First-principles data

1. In<sub>2</sub>Ga<sub>2</sub>As<sub>3</sub>Sb (11-20) (space group R3m), 6.4 Å thick layer: r2SCAN meta-GGA valence band maximum below the vacuum level 5.07 eV
2. HfTi<sub>3</sub>Si<sub>2</sub>Ge<sub>2</sub> (space group Fmmm): LDA (VWN) (remark: doubtful: it includes the strain energy of another functional's geometry) mixing energy relative to Ti<sub>2</sub>SiGe and Hf<sub>2</sub>SiGe in the Pmmm structure 19.02 meV per atom
3. ordered AlP<sub>0.5</sub>As<sub>0.5</sub> (11-20) (space group P3m1), 3.9 Å thick layer: DFT (PBEsol) calculated energy gap 2.04 eV
4. AlCu (space group R-3m), Zn-for-Al substitution, sublattice concentration 1/16: DFT-LDA (remark: doubtful: it includes the strain energy of another functional's geometry) substitution energy 0.19 eV
5. Sc<sub>5</sub>InN<sub>6</sub> (100) (space group C2/m), 14.3 Å thick layer: optB88-vdW (remark: doubtful: the gap is so narrow that the bands may be crossed or inverted) calculated minimum vertical band gap 0.138 eV
6. ordered Sc<sub>0.25</sub>Al<sub>0.75</sub>N (space group P3m1), Pb-for-Al substitution (site 1 of 3), sublattice concentration 1/12: DFT (PBEsol) (remark: doubtful) net spin magnetic moment per cell 0.125 μ_B, highest spin moment of any atom 0.018 μ_B
7. CaSnO<sub>3</sub> (001) (space group Pnma), 11.2 Å thick layer: DFT-LDA valence band maximum below the vacuum level 6.16 eV [experiment: CaSnO3 (Pnma): ionisation energy = 8.207 eV (film, 17 nm, in situ UPS)]
8. TiSn2S6 (space group C2/m): optB88-vdW (remark: doubtful: the gap is so narrow that the bands may be crossed or inverted) calculated energy gap 0.07 eV